DFT results

Q: What does r²SCAN+rVV10 give for Al3Si4Sb3 (space group #143)?
A: The volume is 25.5 Å³ per atom.

Q: What does r2SCAN give for FeRuSi (space group #63)?
A: The density is 8.23 g/cm³, the cohesive energy is 5.56 eV/atom and the states at Fermi level is 0.586 per eV per atom.

Task: estimate the r²SCAN+U result for BaNi2TiO6 (space group #1).
Answer: largest atomic moment 1.68 μB and magnetisation 0.00 T

Q: What does r2SCAN give for PrZn3WN5 (space group #4) (remark: 4f moments left out)?
A: The net moment is 0.00 μB per atom.

Q: What does r2SCAN give for NiB3 (space group P-1)?
A: The volume is 7.7 Å³ per atom.

Q: What does r²SCAN+U give for ZnCo3Fe7GeO16 (space group #8)?
A: The volume is 10.6 Å³ per atom.

Q: What does r²SCAN+rVV10 give for the (10-17) facet of NaScTe2 (space group #166)?
A: The surface energy is 0.47 J/m².

Q: What does r2SCAN give for AlPO4 (space group #88) (no spin)?
A: The volume is 11.1 Å³ per atom.
When AlPO4 (P3221) is measured, the volume is 12.88 Å³/atom (298 K, diffraction).

Q: What does r2SCAN give for LiCa3OsO6 (space group #167)?
A: The shear modulus is 62 GPa and the Young's modulus is 157 GPa.

Task: estimate the r²SCANh result for Na2Ba2Ag2Pb3Bi2Te7 (space group #156).
Answer: volume 35.6 Å³ per atom

Q: What does r2SCAN give for Co8NiGe (space group #65)?
A: The bulk modulus is 190 GPa.

Q: What does r2SCAN give for the (210) surface of HfMnP (space group Pnma)?
A: The surface energy is 1.79 J/m².

Q: What does r²SCAN+rVV10 give for the (0001) surface of Pb2AsI (space group R-3m)?
A: The ionization potential is 4.83 eV.

Task: estimate the r²SCAN+rVV10 result for MgSb5 (space group #164).
Answer: energy of formation -0.02 eV per atom

Q: What does r2SCAN give for MnGa3 (space group #136)?
A: The shear modulus is 58 GPa and the Young's modulus is 140 GPa.

Task: estimate the r2SCAN result for the (0001) facet of ScMnSi (space group #189).
Answer: surface energy 1.86 J/m²

Q: What does r²SCAN+rVV10 give for CSb7 (space group #150)?
A: The volume is 28.4 Å³ per atom.

Task: estimate the r²SCAN, with a whole hole result for ZrNb3Fe8 (space group #115) (element: Fe, hole: whole).
Answer: cross-section at the first peak of the Fe K edge with a whole hole 0.0318 Mb

Task: estimate the r²SCAN+U result for Be4Al5V3O16 (space group #6).
Answer: shear modulus 142 GPa and Young's modulus 353 GPa

Q: What does r2SCAN give for SrGe2Si2O7 (space group #148)?
A: The net moment is 0.00 μB per atom.

Q: What does r²SCAN+U give for LiVPO4 (space group #62)?
A: The shear modulus is 59 GPa and the Young's modulus is 147 GPa.

Q: What does r2SCAN give for Co2HfGe (space group #194)?
A: The shear modulus is 94 GPa and the Young's modulus is 235 GPa.

Task: estimate the r²SCAN+rVV10 result for 1T-SiTe2 (space group P-3m1) (no spin).
Answer: density 5.62 g/cm³, cohesive energy 3.24 eV/atom and states at Fermi level 0.489 per eV per atom
As measured, SiTe2 (phase not stated) has a density of 4.39 g/cm³.

Task: estimate the r²SCAN+rVV10 result for NaHgAs (space group #189).
Answer: energy of formation -0.29 eV per atom